wurtzite AlP [P63mc] by PW91 → theoretical band gap 1.97 eV; vs measured: AlP (cubic, F-43m): band gap = 2.42 eV
rhombohedral YTaC2 [R-3m], (11-20) face, 4.9 Å thick by PBE → theoretical band gap 0.00 eV
rhombohedral ordered PbS0.5Se0.5 [R-3m], (11-20) face, 4.2 Å thick by WC → theoretical band gap 1.66 eV; vs measured: bulk PbS0.5Se0.5 (alloy, Fm-3m): band gap = 0.33 eV (300 K)
ZrTiN [Pmn21], (100) surface, 7.8 Å film by PBE → theoretical band gap 0.00 eV
tetragonal ZrSi4GeN8 [I-4] by HSE06@PBE → theoretical band gap 3.62 eV
monoclinic In3GaSbN3 [Pm] by HSE06 → theoretical band gap 0.00 eV
wolframite-type magnesium tungstate [P2/c], (001) face, 7.4 Å thick by HSE06@PBE → theoretical band gap 4.64 eV; vs measured: bulk MgWO4 (wolframite, monoclinic, P2/c): band gap = 4.06 eV
monoclinic sodium hydroxide, (010) face, 5.1 Å thick by HSE06@PBE → theoretical band gap 4.09 eV
L12 LaPb3 [Pm-3m] by LDA → theoretical band gap 0.00 eV; vs measured: band gap = 0 eV (a metal, no gap)
scheelite SrWO4 [I41/a], (001) surface, 5.9 Å film by HSE06@PBE → theoretical band gap 6.34 eV
orthorhombic MgHf2O5 [Cmcm], (010) face, 10.3 Å thick by HSEsol → theoretical band gap 5.05 eV
hexagonal Sr3GaN3 [P6_3/m] by PBE → theoretical band gap 0.58 eV
hexagonal InS (indium monosulfide) [P6_3/mmc] by LDA → theoretical band gap 0.55 eV; vs measured: InS (orthorhombic, Pnnm): band gap = 2.11 eV (single crystal, 10 K, optical absorption)
monoclinic ordered Sb2Se1.5S1.5 [P2/m] by PBE+D3(BJ) → theoretical band gap 0.00 eV; vs measured: Sb2Se1.5S1.5 (alloy, Pnma): band gap = 1.33 eV (nanostructure, optical absorption)
beta-Si3N4 [P63/m] by PBEsol+D3(BJ) → theoretical band gap 4.18 eV; vs measured: Si3N4 (amorphous): band gap = 5.0 eV (298 K)
tetragonal Zr2Ir [I4/mcm], (101) face, 6.4 Å thick by PBEsol → theoretical band gap 0.00 eV; vs measured: bulk Zr2Ir (I4/mcm): band gap = 0 eV (a metal, no gap)